Simulation summary

| formula | space group | case | lab value | functional | mean atomic volume [A^3/atom] |
|---|---|---|---|---|---|
| cubic perovskite strontium metasilicate | - | under uniaxial strain of +1.5% in the [110] direction | unstrained SrSiO3 (C2/c): volume 14.92 Å³/atom (293 K, diffraction) | r²SCAN | 9.9 |
| Ge4HfTa | C2/m | - | - | LDA | 16.3 |
| Ca4Se5Sr2Te | C2 | - | - | PBEsol | 27.7 |
| AgI2Li4N | Immm | - | - | PET-MAD-S 1.6 (machine-learned potential) | 21.2 |
| face-centered cubic zirconium | - | - | Zr (Im-3m): volume 23.72 Å³/atom (diffraction) | PBEsol | 22.3 |
| ordered Sr0.5Ca1.5Zn | P4mm | - | - | BLYP | 31.8 |
| cadmium telluride | P42/mnm | - | CdTe (F-43m): volume 34.01 Å³/atom (diffraction) | rev-vdW-DF2 | 38.0 |
| Ba3Au2Hg2As4 | P-3m1 | - | - | MACE-MPA-0 (machine-learned potential) | 28.3 |
| HgTe | F-43m | +1.2% biaxial strain in the (001) plane | unstrained HgTe (F-43m): volume 33.50 Å³/atom (diffraction) | Stillinger-Weber (force field) | 34.0 |
| ordered InSbTe0.5Se2.5 | Pm | - | - | r2SCAN+D3(BJ) | 27.4 |
| AlBr6La | Fm-3m | - | - | PBEsol | 38.7 |
| C49 zirconium disilicide | - | at a pressure of 6 GPa | ZrSi2 (Cmcm) at ambient pressure: volume 16.71 Å³/atom (diffraction) | PBEsol | 15.6 |
| CNTi2W2 | Imm2 | - | - | r²SCAN | 12.3 |
| WC-type molybdenum monocarbide | - | -2% equibiaxial strain in (0001) | - | PBEsol | 9.8 |
| AsKP2Zn4 | P4/mmm | - | - | PBEsol | 20.1 |
| KCa2InCl6 | R3 | - | - | LDA | 27.1 |
| ordered KMgAs0.5P0.5 | P21/m | superlattice with a 2 + 2 repeat | - | r²SCAN | 25.8 |
| Ni2RuW | I-4m2 | - | - | LDA | 12.1 |
| Al2Au2Sr | I4/mmm | - | - | r²SCAN | 21.5 |
| CaNi3ZnAl | P2/m | - | - | HSE06 | 15.0 |
| Co2GaZn | Fm-3m | - | - | r²SCAN | 11.4 |
| GaTe3Y | Cmc21 | - | - | PET-MAD-S 1.6+D3(BJ) (machine-learned potential) | 33.7 |
| AgGaTi | Amm2 | - | - | r2SCAN+SOC | 16.3 |
| B2MoTi2 | P4/mbm | - | - | PET-MAD-S 1.6 (machine-learned potential) | 11.6 |